Simulation summary

compound; space group; experiment; method; average volume per atom [Å3/atom]
MnPd2F6; Pbcn; -; r2SCAN+U; 13.5
La6C2Cl7; C2/m; -; r2SCAN+rVV10; 27.0
zinc pyrosulfate (ZnS2O7); C2; -; HSE06; 12.2
calcium tetrahydroborate (Ca(BH4)2); C2; -; r2SCAN; 9.1
Ba3Ga5Si; P-6m2; -; r2SCAN; 28.2
Ti2SnB; Cmcm; -; r2SCAN; 14.6
KFe2S3; Cmcm; volume 22.56 Å³/atom (diffraction); r2SCAN; 23.0
ReCoAl2; Fm-3m; -; r2SCAN; 12.9
Lu13Pd6; Im-3; -; r2SCAN; 24.9
Ti2VSi6; Fddd; -; r2SCAN; 13.4
Sc2Ni2In; Cmmm; -; r2SCAN; 17.4
GdHf2O5F; Imm2; -; r2SCAN; 11.8
LiAlGeO4; Imma; LiAlGeO4 (R-3): volume 11.98 Å³/atom (diffraction); r2SCAN; 9.0
BaCo2O4; I-4; -; r2SCAN+U; 15.8
antiperovskite Mn3ZnN; -; volume 11.88 Å³/atom (diffraction); r2SCAN; 12.3
LiGaH4; Cmcm; -; r2SCAN; 11.2
BaCuN; C2/c; volume 20.67 Å³/atom (diffraction); r2SCAN+rVV10; 20.3
Cs6Pd2Pt; P-3m1; -; PBE; 49.8
Rb3Sn2I9; P3m1; -; r2SCAN+rVV10; 43.1
KPaUO6; P4/nmm; -; r2SCAN+U; 17.1
LiSrAlP2; P21/c; -; PBE; 21.2
Pt6S5Br2; I-4m2; -; HSE06+D3; 19.5
MnV2S4; C2/m; -; r2SCAN; 17.4
NaO3; Pmmn; NaO3 (Imm2): volume 13.33 Å³/atom (diffraction); r2SCAN+rVV10; 13.0